Computed values

Calculations on Co1 Mn1 Rb2 S4 [No. 5] with r2SCAN yield a volume of 26.6 Å³/atom.
Calculations on Cs2LiAcCl6 [Fm-3m] with r2SCAN+rVV10 yield a volume of 31.2 Å³/atom.
Calculations on Pb2IF3 [C2] with r2SCAN yield a volume of 22.6 Å³/atom.
Calculations on Al2SnAs2Se [R3m] with r2SCAN yield a volume of 24.6 Å³/atom.
Measurements on Li2 Mn1 O3 (C2/m) find a volume of 8.24 Å³/atom (diffraction). With r2SCAN+U, we obtain for Li2 Mn1 O3 [No. 36] a volume of 8.3 Å³/atom.
Experimentally, Ca1 P2 Zn2 (P-3m1) has a volume of 19.31 Å³/atom (diffraction). Calculations on Ca1 P2 Zn2 [No. 164] with r2SCAN yield a volume of 19.0 Å³/atom.
With r2SCAN, we obtain for KTl2YF6 [Fm-3m] a volume of 20.0 Å³/atom.
In experiments on Co1 Ga5 Yb1 (P4/mmm), the volume is 16.87 Å³/atom (298 K, diffraction). Calculations on Co1 Ga5 Yb1 [No. 123] with r2SCAN yield a volume of 16.5 Å³/atom.
In experiments on Ba2 Br2 Cu3 O4 (I4/mmm), the volume is 20.31 Å³/atom (diffraction). Calculations on Ba2 Br2 Cu3 O4 [No. 12] with r2SCAN+rVV10 yield a volume of 22.1 Å³/atom.
With HSE06, we obtain for Ca2 I1 La2 N3 [No. 166] a volume of 20.5 Å³/atom.
Calculations on Cs₂UBr₆ (cesium hexabromouranate(IV)) [No. 139] with r2SCAN+rVV10 yield a volume of 36.9 Å³/atom.
With r2SCAN, we obtain for Al4 Co1 Fe4 W1 [No. 123] a volume of 11.7 Å³/atom.
Calculations on Bi1 Sb1 Zr1 [No. 62] with r2SCAN yield a volume of 25.5 Å³/atom.
With r2SCAN+rVV10, we obtain for LuCuTe2 [R3m] a volume of 27.7 Å³/atom.
With PBE, we obtain for Al2 Cs1 I7 [No. 109] a volume of 164.4 Å³/atom.
With revPBE+D3, we obtain for (C₂H₈N)₂(Br₂)Br₂ [No. 55] a volume of 13.2 Å³/atom.
Calculations on Co3 Fe2 Lu1 [No. 191] with PBE yield a volume of 13.8 Å³/atom.
Calculations on Mg1 S4 Ta2 [No. 58] with r2SCAN yield a volume of 17.9 Å³/atom.
In experiments on CrN (Fm-3m), the volume is 8.92 Å³/atom (diffraction). With PBE, we obtain for rock-salt CrN [Fm-3m] (no spin) a volume of 8.3 Å³/atom.
Calculations on Be3 Fe1 [No. 221] with r2SCAN yield a volume of 8.5 Å³/atom.
In experiments on SiO2 (C2/c), the volume is 11.39 Å³/atom (diffraction). With r2SCAN0, we obtain for coesite (SiO2) [C2/c] a volume of 11.3 Å³/atom.
In the lab, CrF2 (P21/c) shows a volume of 12.96 Å³/atom (diffraction). With r2SCAN+U+rVV10, we obtain for CrF2 [Pbcn] a volume of 12.5 Å³/atom.
With r2SCAN, we obtain for B5 Ce1 Ru6 [No. 174] a volume of 11.7 Å³/atom.
Calculations on C₅H₁₀PN [No. 8] with r2SCAN+D4 yield a volume of 10.0 Å³/atom.
When S4 Sn1 Sr2 (Ama2) is measured, the volume is 26.61 Å³/atom (diffraction). With r2SCAN+rVV10, we obtain for S4 Sn1 Sr2 [No. 40] a volume of 26.7 Å³/atom.
Calculations on CsOH·4H2O [P1] with PBE yield a volume of 12.3 Å³/atom.
Calculations on Ba1 Li1 P7 [No. 160] with r2SCAN yield a volume of 27.3 Å³/atom.
Calculations on LiYSi [P63/mmc] with r2SCAN yield a volume of 19.8 Å³/atom.
Calculations on Cl6 Sc1 Ti1 [No. 2] (non-spin-polarized) with r2SCAN+rVV10 yield a volume of 25.2 Å³/atom.
With r2SCAN+rVV10, we obtain for Cs4Fe2O3S2 [P-3m1] a volume of 26.5 Å³/atom.
With r2SCAN, we obtain for O5 Pb1 Si1 Ti1 [No. 69] a volume of 14.4 Å³/atom.
With r2SCAN, we obtain for B1 Ni2 Si3 [No. 160] a volume of 11.7 Å³/atom.